Simulation summary

## Hg3AsS4Cl (No. 186)
rVV10 results
volume: 25 Å³ per atom

## Cd3As2 (I41/acd)
MS2 results
lattice constant a: 12.606 Å
lattice constant c: 25.395 Å
measured: a = 12.633, c = 25.427 Å (100 K, diffraction)

## Cu3Au-type HfRh3
DFT-r2SCAN results
net magnetic moment: 0.0 μB per atom

## Fe2MnGa intermetallic (No. 225)
DFT-PBEsol results
volume: 11 Å³ per atom

## BiPS4 (No. 73)
r2SCAN+D4 results
lattice constant a: 11.089 Å
lattice constant b: 10.600 Å
lattice constant c: 19.596 Å
measured: a = 10.601, b = 11.112, c = 19.661 Å (diffraction, on the paper's own axes)

## BiTeI (No. 156), geometry optimized at the r²SCAN-D4 level
DFT-r2SCAN results
electronic permittivity: 10.1
measured: electronic permittivity = 19 (in the basal plane)

## europium magnesium antimonide EuMg2Sb2 (No. 164)
RPBE results
lattice constant a: 4.778 Å
lattice constant c: 7.800 Å
measured: a = 4.653, c = 7.667 Å (trigonal CaAl2Si2-type, single crystal, 6.6 K, single-crystal neutron diffraction)

## α-Zr (P63/mmc)
DFT-r2SCAN results
bulk modulus: 95 GPa
measured: bulk modulus = 89.8 GPa